Benchmark for KNdP4O12 (C2/c)

Volume. Calculations give 13.65 Å³/atom with r2SCAN. Measurements give 13.55 Å³/atom (diffraction).